Computed values

## LaNiIn (No. 62)
DFT-PBEsol results
atomic volume: 21.4 Å3/atom

## Na4Ag2MnCl8 (No. 47)
r²SCAN+rVV10 results
atomic volume: 22.4 Å3/atom

## Ir3Si4 (No. 62)
DFT-r2SCAN results
atomic volume: 14.6 Å3/atom

## BeIn2SiO6 (P21/c)
DFT-r2SCAN results
atomic volume: 10.8 Å3/atom

## Zr8Rh4PdCu3Sn8 (No. 81)
DFT-r2SCAN results
atomic volume: 20.7 Å3/atom

## ordered CdTe0.25Se0.75 (No. 215)
r²SCAN+rVV10 results
atomic volume: 29.9 Å3/atom

## TlCuSc2S4 (No. 10)
r²SCAN+rVV10 results
atomic volume: 20.4 Å3/atom

## Zn2BeS3 (No. 36)
r²SCAN+rVV10 results
atomic volume: 17.5 Å3/atom

## B6AsN4 (No. 147)
DFT-r2SCAN results
atomic volume: 10.3 Å3/atom

## Ti3VPt4Si4 (P-43m)
DFT-r2SCAN results
atomic volume: 16.7 Å3/atom

## Nb2TeBr3 (C2/m)
r²SCAN+D4 results
atomic volume: 26.7 Å3/atom

## LaCuO3 (No. 221)
r²SCAN+U+rVV10 results
atomic volume: 11.3 Å3/atom
lab value: LaCuO3 (P4/mmm): volume 11.59 Å³/atom (diffraction)